DFT results

* Al3P2N [P-4m2]: r2SCAN volume 16.4 Å³/atom
* Cd₅S₃Se₂ [I4̄m2], uniaxial [001] strain of +2%: SevenNet-l3i5 (machine-learned potential) volume 27.7 Å³/atom
* Sc₂TiPt₃ [Immm]: r2SCAN volume 17.6 Å³/atom
* PtCd₅ [P6̄m2]: PBEsol volume 19.2 Å³/atom
* Mg2Zn3SSe4 [R3m], +0.8% biaxial strain in the (10-10) plane: r2SCAN volume 23.6 Å³/atom
* magnesium carbodiimide (MgCN₂) [R3̄m]: r2SCAN+rVV10 volume 10.8 Å³/atom
* In₃AlAsP₃ [Pmm2]: PBEsol volume 24.7 Å³/atom
* MgZrTeO6 [P312], +2% biaxial strain in the (11-20) plane: TM volume 12.3 Å³/atom
* stannite Cu2CdSnSe4 [I-42m], +4.5% uniaxial strain along [001]: PBEsol volume 24.2 Å³/atom [measured: unstrained Cu2CdSnSe4 (I-42m): volume 24.26 Å³/atom (diffraction)]
* Ti₃AuAl₂ [P4/mmm]: LDA volume 15.5 Å³/atom
* HfZrO4 [P-4m2]: r2SCAN volume 11.1 Å³/atom
* Ca₂Mn₄N₂AsP [Amm2]: PBEsol (remark: not the ground state) volume 12.8 Å³/atom
* CS2 [Cmce], at 1.5 GPa: HSE06+D3 volume 23.8 Å³/atom
* CsCuCdS₂ [Cmme]: r2SCAN volume 27.3 Å³/atom
* niobium hemicarbide (Nb₂C) [P3̄m1]: SevenNet-0 (machine-learned potential) volume 14.3 Å³/atom
* CdAgCu [I4mm]: r2SCAN+D3(BJ)-ATM volume 16.0 Å³/atom
* Sc₆Ga₂N [Fm3̄m], under biaxial strain of -0.5% in the (001) plane: PET-OMat-S (machine-learned potential) volume 18.9 Å³/atom
* BaSrMgMoO₆ [F4̄3m], pressure: 15 GPa: r2SCAN+SOC volume 11.7 Å³/atom
* MoSi₃C₄ [Cm]: MACE-MPA-0 (machine-learned potential) volume 11.2 Å³/atom
* BiRhI₆ [C2], uniaxial [100] strain of -1.5%: r2SCAN+D3(BJ) volume 38.5 Å³/atom
* Ta3NbW2Mo2 [I4mm]: PBEsol volume 16.4 Å³/atom
* TaRu₂Al [I4̄m2]: PBEsol volume 14.5 Å³/atom
* Nb6Mo4CoRu [I4/mmm]: r2SCAN+rVV10 volume 16.1 Å³/atom
* RbMoSeO₆ [P312], uniaxial [112̄0] strain of +3%: OFR2 volume 15.8 Å³/atom
* Mg₂CoZn₂Cd [C2/m]: HSE06 volume 17.7 Å³/atom
* TiNiGe [Pnma]: PBEsol volume 13.5 Å³/atom
* Zn₃AsBrCl₂ [Pm]: PBEsol volume 25.2 Å³/atom
* InAl₃P₃Sb [P3m1]: MACE-MPA-0 (machine-learned potential) volume 24.3 Å³/atom
* GaZn₅ [P6̄m2]: r2SCAN volume 15.0 Å³/atom
* AlP [P42/mnm]: r2SCAN+D3(BJ) volume 21.3 Å³/atom
* scandium monogermanide (ScGe) [Cmcm]: PBEsol volume 18.6 Å³/atom
* Sb₂TlO₄F [C2/m]: r2SCAN volume 14.5 Å³/atom